MACE-MPA-0 (machine-learned potential) predicts that ordered Ta0.5Nb0.5P (P3m1, no. 156) has a formation energy of -0.62 eV atom⁻¹.
PBE gives Co2Ni2SiGe (Pm) a volume per atom of 11.4 A^3/atom.
MACE-MPA-0 (machine-learned potential) predicts that Zn2PbSn (Pm, no. 6) (remark: doubtful) has a G_Hill of 9.60 GPa, a VRH Young's modulus of 26.79 GPa, a Poisson's ratio (Voigt–Reuss–Hill average) of 0.396, a polycrystalline longitudinal sound velocity of 2.601 km s⁻¹, a polycrystalline transverse sound velocity of 1.081 km s⁻¹ and a Debye characteristic temperature from elastic data of 127.9 K.
r²SCAN gives WZrSe2Te2 (P3m1) (on the lattice of WMoSe2Te2) a DOS within ~0.2 eV of EF of 0.418 states/eV per atom.
PBEsol predicts that SrHfCu8Ge2 (Cmmm, no. 65) (-0.8% (010) biaxial strain) has a DOS within ~0.4 eV of EF of 0.415 states/eV per atom and a mean in-plane normal stress in the tension-positive convention of -1.870 GPa.
When unstrained Sb2Te3 (rhombohedral, R-3m) is measured, the density is 6.52 g/cm³ (298 K). PBE+D3(BJ) predicts that antimony(III) telluride (Pnma, no. 62) (uniaxial [001] strain of +1.2%) has a unit-cell parameter a of 12.41 Å, a b lattice parameter of 4.204 Å, a cell parameter along the c axis of 12.16 Å, a crystal density of 6.555 g/cm3, a mean distance to the closest neighbouring atom of 2.909 Å and a smallest first-neighbour distance of tellurium of 2.852 Å.
WC predicts that TaSiGe2 (P3m1) has a DOS within ~0.4 eV of EF of 0.585 states/eV per atom.
rSCAN gives MgPbSSe (R3m, no. 160) a harmonic mean of the directional hole effective masses of 0.319 m₀.
When Cs2O (R-3m) is measured, the volume is 33.10 Å³/atom (diffraction). r²SCAN gives anti-CdCl2-type caesium oxide (R-3m, no. 166) a volume per atom of 34.2 A^3/atom.
SCAN gives Ti3C2Ge MAX phase (remark: doubtful: it includes the strain energy of another functional's geometry) a formation energy of -0.99 eV atom⁻¹.
WC predicts that gallium-II (I-43d, no. 220) (+1% (111) biaxial strain) has a DOS within ~0.2 eV of EF of 0.400 states/eV per atom.
PBEsol gives Li2TaNbO6 (R3, no. 146) (at 6 GPa) a volume per atom of 10.1 A^3/atom.
As measured, AlP (F-43m) has a smallest direct gap of 3.62 eV (zincblende, 300 K, excitonic gap, photoluminescence). GW (G0W0 from PBE) gives zinc-blende aluminium phosphide a theoretical direct gap Eg,dir of 4.031 eV.
MACE-MPA-0 (machine-learned potential) gives Pb2SnHfO6 (P4/mmm) a volume per atom of 14.2 A^3/atom.
SevenNet-0 (machine-learned potential) predicts that TiSiN2O (Cc) (+0.5% uniaxial strain along [001]) has a volume per atom of 14.5 A^3/atom.
MACE-MPA-0 (machine-learned potential) gives Li6CdO4 (P42/nmc, no. 137) a volume per atom of 10.2 A^3/atom.
PBEsol gives GeSi2 (C2/m) (-1.5% biaxial strain in the (001) plane) a strain energy of 6.558 meV/atom and a mean in-plane normal stress in the tension-positive convention of -3.279 GPa.
PET-MAD-S 1.6 (machine-learned potential) gives In5PAs3Sb (Cm, no. 8) a volume per atom of 29.0 A^3/atom.
PET-MAD-S 1.6 (machine-learned potential) predicts that Ga5AsSb4 (R3m) (+2% biaxial strain in the (10-10) plane) has a volume per atom of 28.5 A^3/atom.
r²SCAN predicts that Mg2HgS2Se (Cm) (on the lattice of Cd2HgS2Se) (remark: without LO-TO splitting) has a highest-frequency Γ mode without LO–TO splitting of 308 1/cm.
PBE gives ScTaInC (P-3m1, no. 164) (ordered P3m1 structure with 0% unlike-atom pairs) a volume per atom of 17.1 A^3/atom.
r²SCAN gives body-centered tetragonal tin (I4/mmm, no. 139) ((110) in-plane biaxial strain of +2.4%, no out-of-plane cell relaxation) (remark: doubtful) a strain energy of 9.997 meV/atom.
MS2 predicts that Mo2SSeTe2 (P3m1, no. 156) has a theoretical direct gap Eg,dir of 1.059 eV.
LDA gives lithium bismuthide (P63/mmc, no. 194) (uniaxial [11-20] strain of +1.6%) a strain energy of 1.021 meV/atom and a uniaxial stress (tension positive) of 1.088 GPa.
As measured, CsF (Fm-3m) has a highest zone-centre phonon of 127 cm⁻¹ (film, far-infrared transmission). LDA predicts that rock-salt cesium fluoride (remark: doubtful; without LO-TO splitting) has a highest-frequency Γ mode without LO–TO splitting of 148 1/cm.
In the lab, AuBr (I41/amd) shows a volume of 27.85 Å³/atom (diffraction). revPBE+D3(BJ) gives AuBr (Fm-3m) a volume per atom of 22.7 A^3/atom.
As measured, HfSe2 (P-3m1) has a density of 7.46 g/cm³. LDA gives hafnium diselenide (Fm-3m, no. 225) a crystal density of 8.466 g/cm3, a mean distance to the closest neighbouring atom of 2.778 Å, a unit-cell parameter a of 6.415 Å and an average Se-site bond length (4 nearest neighbors) of 2.778 Å.
PBE predicts that NaAuCl2 (P4/mmm, no. 123) has a volume per atom of 22.4 A^3/atom.
r²SCAN gives Sr3HfPb2O9 (Cmmm, no. 65) a volume per atom of 14.7 A^3/atom.
WC predicts that L12 PdNi3 has a DOS within ~0.2 eV of EF of 1.613 states/eV per atom, an average band velocity magnitude at EF of 2.633 10⁵ m/s, a spin polarization near the Fermi level of -75.94 % and a maximum atom-resolved spin moment of 0.733 μ_B.
MACE-MPA-0+D3(BJ) (machine-learned potential) gives Mo2S3Se (P3m1) (+0.5% uniaxial strain along [1-100]) a volume per atom of 18.4 A^3/atom.
rev-vdW-DF2 predicts that W2MoReTe8 (Pm, no. 6) has a DOS within ~0.4 eV of EF of 0.375 states/eV per atom.